Task: estimate the r2SCAN meta-GGA result for Ga2Pt2MgCa (space group P-3m1, No. 164).
Answer: cell volume per atom 18.9 Å³/atom

Task: estimate the r2SCAN+rVV10 result for C15H8N2OS (space group P2_1, No. 4).
Answer: cell volume per atom 10.8 Å³/atom

Task: estimate the r2SCAN meta-GGA result for Dy (space group R-3m).
Answer: cell volume per atom 31.9 Å³/atom
In experiments on Dy (P63/mmc), the volume is 31.53 Å³/atom (49 K, diffraction).

Task: estimate the r2SCAN meta-GGA result for Ni2La2Si (space group Immm, No. 71).
Answer: cell volume per atom 20.0 Å³/atom